DFT results

DFT-PBEsol predicts that Fe2PtNiN (P4/mmm) (at 10 GPa) has an electronic density of states near the Fermi level (within about 0.2 eV) of 0.825 states/eV per atom, a spin polarization ratio near the Fermi energy of -57.32 %, a G_VRH of 115.5 GPa, a Young's modulus (Voigt–Reuss–Hill average) of 305.6 GPa, an elastic constant C11 of 473.8 GPa and an elastic constant C12 of 182.8 GPa.

DFT-PBEsol predicts that Co3Pt2PdNi6 (Pmm2) has a ρ_calc of 12.19 g/cm3, an average nearest-neighbour interatomic distance of 2.502 Å, a unit cell dimension a of 3.584 Å, a cell length b of 3.619 Å, a lattice parameter c of 10.77 Å and an average distance from the Co site to its 12 nearest neighbors of 2.544 Å.

MACE-MPA-0 (machine-learned potential) gives NaCdSi (P4/nmm) a V/N of 24.2 Å^3/atom.

HSE06+BSE gives LiSeAsS (Cm) (+1% biaxial strain in the (100) plane, other dimensions held) a median optical excitation energy of 1.657 eV.

PBEsol+U+SOC predicts that ULi2O3 (C2/m) has a magnetic moment of 0.27 Bohr magnetons per atom.

MACE-MPA-0 (machine-learned potential) predicts that La2AsTe (P63/mmc) has a bulk modulus B of 55 GPa.

vdW-DF-C09 gives cubic titanium dioxide (Fm-3m) a V/N of 9.2 Å^3/atom. Measurements on TiO2 (P42/mnm) find a volume of 10.39 Å³/atom (diffraction).

optB88-vdW predicts that SnNiCu2 (P4/mmm) has an electronic density of states near the Fermi level (within about 0.2 eV) of 0.469 states/eV per atom, a mean carrier speed at the Fermi energy of 6.832 10⁵ m/s, a G_VRH of 41.66 GPa, a Young's modulus (Voigt–Reuss–Hill average) of 113.1 GPa, an elastic constant C11 of 166.5 GPa and an elastic constant C12 of 129.6 GPa.